DFT results

BaNiGa (space group P63/mmc) | MACE-MPA-0 (machine-learned potential) | lowest zone-center optical phonon frequency (negative if imaginary) 53.25 cm-1
Ra<sub>2</sub>LaMoO<sub>6</sub> (space group Fm-3m), -0.5% biaxial strain in the (001) plane | HSE | computed E<sub>g</sub> 0.00 eV
Cr<sub>4</sub>Te<sub>5</sub>Se<sub>3</sub> (space group R3) | HSE | E<sub>f</sub> -0.41 eV atom⁻¹
InGa6P5As2 (space group R3m) | HSE | lattice parameter a 3.947 Å | lattice parameter c 67.97 Å | crystal density 4.552 g/cm3 | average nearest-neighbor distance 2.398 Å | shortest As–X distance (X in the first shell) 2.433 Å | largest As–ligand distance in the first coordination shell 2.533 Å
HgZn4Te5 (space group Imm2) | Stillinger-Weber (force field) | lowest zone-center optical phonon frequency (negative if imaginary) 40.22 cm-1
Ni4Au (space group R-3m), at 8 GPa | GGA-PBEsol | net spin moment 0.47 μ_B/atom
marcasite iron disulfide (space group Pnnm), +1.5% biaxial strain in the (001) plane, other dimensions held | HSEsol | computed minimum vertical band gap 2.949 eV
Cs<sub>3</sub>RbTe<sub>2</sub> (space group P-4m2) | PET-MAD-S 1.6 (machine-learned potential) | E<sub>f</sub> -1.25 eV atom⁻¹
In<sub>3</sub>AlP<sub>4</sub> (space group R3m), +0.75% shear strain between [11-20] and [0001] | HSE | computed E<sub>g</sub> 1.91 eV [experiment: In3AlP4 (alloy, P63mc): band gap = 2.05 eV (nanostructure, 300 K, cathodoluminescence)]
Co4As4SeS3 (space group R3) | evGW0@PBEsol | computed E<sub>g</sub> 1.33 eV
Mg<sub>2</sub>In<sub>3</sub>AlO<sub>8</sub> (space group R-3m) | GW (G₀W₀@r2SCAN) | computed minimum vertical band gap 4.125 eV
Hf2SnSe6 (space group P-3m1) | optB88-vdW | lowest zone-center optical phonon frequency (negative if imaginary) 16.84 cm-1
BaAlGaB<sub>2</sub>O<sub>7</sub> (space group R3) | LDA (remark: doubtful: it includes the strain energy of another functional's geometry) | ΔH<sub>mix</sub> relative to BaGa<sub>2</sub>B<sub>2</sub>O<sub>7</sub> (R32) and BaAl<sub>2</sub>B<sub>2</sub>O<sub>7</sub> (R32) -2.794 meV atom⁻¹
HfTi<sub>2</sub>O (space group Cmmm) | GGA-PBEsol (remark: without LO-TO splitting) | top zone-centre optical mode 553 cm-1
Al<sub>2</sub>AsBi (space group I-42d) | LC-ωPBE | computed minimum vertical band gap 5.499 eV
CsRb2InBr4 (space group P2/m) | TASK (remark: doubtful) | hole eff. mass (directional harmonic avg.) 3.017 m_e
ZrMoSe<sub>4</sub> (space group P-6m2) | GFN1-xTB (tight binding) (remark: doubtful: it relaxed to a cell whose proportions differ from the given one's by over 8%) | arithmetic mean of the Voigt and Reuss shear moduli 15.81 GPa | Hill-averaged Young's modulus 42.49 GPa | C<sub>11</sub> 111.4 GPa | C<sub>12</sub> 43.37 GPa | C<sub>13</sub> 13.55 GPa
Zn2SiO4 (space group Fd-3m) | r²SCAN | static dielectric constant κ 11.4 [experiment: Zn2SiO4 (willemite, R-3): static permittivity = 6.6 (ceramic, microwave frequency)]
Ta<sub>3</sub>VN<sub>2</sub> (space group P3m1) | WC | computed E<sub>g</sub> 0.00 eV
MgCdSeTe (space group R3m) | r²SCAN | average volume per atom 30.8 Å3/atom
SrAuSb (space group P-6m2), -1.6% uniaxial strain along [11-20] | GGA-PBEsol | lowest zone-center optical phonon frequency (negative if imaginary) 26.60 cm-1
TiIrGa<sub>5</sub> (space group P4/mmm) | PET-OMat-S (machine-learned potential) | E<sub>f</sub> -0.37 eV atom⁻¹
In<sub>3</sub>AlAs<sub>4</sub> (space group P3m1), -0.75% biaxial strain in the (0001) plane | PET-OMAD-S (machine-learned potential) | average volume per atom 26.6 Å3/atom
NbRhSi (space group F-43m) | r²SCAN (remark: without LO-TO splitting) | top zone-centre optical mode 291 cm-1